In experiments on CsMgCl3 (P63/mmc), a = 7.269, c = 6.187 Å (hexagonal, CsNiCl3 type, single crystal, X-ray diffraction). Within DFT (PBE), hexagonal cesium magnesium chloride (P6₃/mmc, No. 194) is found to have a unit cell dimension a of 7.447 Å and a unit-cell edge length c of 6.259 Å.
The (0 1 0) surface of monoclinic AlGa₃N₃P (Cm, No. 8) (8.3 Å thick layer) was studied in r2SCAN+rVV10, where its electron affinity equals 3.7 eV.
tetragonal ordered Hf₀.₅Zr₀.₅SiO₄ (I4̄, No. 82) was studied in DFT (r2SCAN), where its volume equals 10 Å³ per atom.
The (1 0 0) surface of tetragonal ordered Ga₀.₅Al₀.₅P (P4̄m2, No. 115) (13.6 Å thick layer) was studied in DFT (PBE), where its electron affinity equals 4.4 eV.
The (112̄0) surface of trigonal Ga₂AlLi₂As (P3m1, No. 156) (8.5 Å thick layer) was studied in PBE+D3(BJ), where its vacuum work function equals 3.8 eV.
Within DFT (PBEsol), the (112̄0) surface of trigonal ordered Cd₀.₅Hg₀.₅S₀.₅Te₀.₅ (P3m1, No. 156) (8.7 Å thick layer) is found to have a nearest-neighbor distance averaged over all atoms of 2.559 Å, a slab thickness between the outermost nuclei of 7.508 Å and a smallest interatomic separation of 2.459 Å.
Within DFT (PBEsol), the (0 1 0) surface of monoclinic ordered AlP₀.₂As₀.₆Sb₀.₂ (Cm, No. 8) (4.1 Å thick layer) is found to have an electron affinity of 3.8 eV.
Experiment gives VO2 (P21/c) a work function of 4.81 eV. Within DFT (PBEsol), the (1 0 0) surface of tetragonal rutile vanadium dioxide (11.3 Å thick layer) is found to have a vacuum work function of 5.8 eV.
Within MACE-MPA-0 (machine-learned potential), LuYO3 (P3m1) is found to have a volume of 13 Å³ per atom.
rhombohedral AuPd (R3̄m, No. 166) (-0.5% biaxial strain in the (0001) plane ({111} of the parent cubic lattice)) was studied in PW91 (remark: doubtful), where its DOS within ~0.4 eV of EF equals 0.613 states/eV per atom.
monoclinic ZrHf₂C₂N (P2/m, No. 10) was studied in DFT (PBEsol), where its average distance from N to its 6 nearest neighbors equals 2.301 Å and its average distance from C to its 6 nearest neighbors equals 2.294 Å.
Within DFT (PBE), the (112̄0) surface of hexagonal NbNaO₂ (P6₃/mmc, No. 194) (4.5 Å thick layer) is found to have an E_surf of 1.7 J m⁻².
A sheet of LuTlPI (R3m) (3 layers) was studied in r2SCAN+rVV10 (remark: doubtful), where its electron affinity equals 4.5 eV.
The (1 1 1) surface of cubic carbon (Fd3̄m, No. 227) (14.4 Å layer with hydrogen surface passivation) was studied in RPBE+D3, where its ionization potential (IP) equals 3.4 eV.
In the lab, SnS (Pnma) shows an ionisation energy of 4.71 eV (single crystal, 300 K, XPS). The (010) surface of SnS (Pnma) (6.0 Å film) was studied in DFT (LDA), where its ionization potential (IP) equals 5.1 eV.
cubic Ru₃Mo (Fm3̄m, No. 225) was studied in MACE-MPA-0 (machine-learned potential) (remark: doubtful: the cell and its end members may not have kept one structure), where its mixing enthalpy (reference states: Mo and Ru, both in space group Im3̄m) equals -41.70 meV per atom.
Within DFT (PBEsol), the (1 0 0) surface of tetragonal SnCs₂BrCl₅ (I4mm, No. 107) (3.7 Å thick layer) is found to have an ionization potential (IP) of 6.8 eV.
Experiment gives Ta2O5 (phase not stated) a density of 8.2 g/cm³ (printed as specific gravity). orthorhombic tantalum pentoxide (Pmmn, No. 59) was studied in DFT (PBEsol), where its unit cell dimension a equals 3.845 Å, its lattice parameter b equals 13.02 Å, its unit-cell edge length c equals 3.867 Å, its calculated density equals 7.584 g/cm³, its nearest-neighbor distance averaged over all atoms equals 1.931 Å and its smallest interatomic separation equals 1.903 Å.
The (110) surface of RuFeCoSi (F-43m) (6.0 Å film) was studied in DFT (LDA), where its E_surf equals 2.5 J m⁻².
The (1 0 0) surface of tetragonal CdRh₂La₂ (P4/mbm, No. 127) (7.6 Å thick layer) was studied in DFT (PBEsol), where its DOS within ~0.2 eV of EF equals 0.611 states/eV per atom.
A (101) film of TiH2 (about 8 Å thick, with Cl for the outermost H) was studied in DFT (LDA), where its DOS within ~0.2 eV of EF equals 0.434 states/eV per atom.
Within DFT (PBEsol), ZrGeO4 (I41/a) is found to have a total (electronic + ionic) dielectric constant of 19.
A neutral Ge antisite on the Hf site in tetragonal NiHfGe (I4̄m2, No. 119) (+2% biaxial strain in the (001) plane of the ordered structure, 24-atom supercell) was studied in DFT (PBEsol), where its mean outward relaxation of the nearest neighbours around the defect equals -0.022 Å and its maximum displacement of a host atom from its unrelaxed position equals 0.083 Å.
The (1 0 0) surface of orthorhombic Co₂Ir (Immm, No. 71) (5.1 Å thick layer) was studied in PW91 (remark: doubtful), where its calculated E_gap equals 0.0 eV.
As measured, ZnSnP2 (I-42d) has a band gap of 1.68 eV. chalcopyrite ZnSnP2 (I-42d) was studied in PBE0@PBE, where its calculated minimum vertical band gap equals 2.308 eV.
hexagonal boron nitride (P6̄m2, No. 187) was studied in DFT (LDA), where its average electron effective mass equals 0.85 m0.
Within DFT (PBE), a sheet of Na2ReI6 (remark: doubtful: it includes the strain energy of another functional's geometry) is found to have a ΔEf of -0.6 eV per atom.
Within optB88-vdW, the (1 1 0) surface of half-Heusler PtTiGe (12.5 Å thick layer) is found to have an electron affinity of 4.4 eV.
Cu substituting for Zn in orthorhombic ZnMg₂S₃ (Immm, No. 71) (1 out of 5) was studied in DFT (PBE), where its substitutional energy equals 1.4 eV.
Within GFN1-xTB (tight binding), monoclinic Si₆Sn₅Ge (Cm, No. 8) is found to have a volume of 26 Å³ per atom.
Within PET-OMat-S (machine-learned potential), TaV2W3 (Cmmm) (remark: without LO-TO splitting) is found to have a highest Γ-point phonon frequency of 253 1/cm.
orthorhombic Pt₃Cs₂Se₄ (Fmmm, No. 69) was studied in DFT (r2SCAN), where its volume equals 30 Å³ per atom.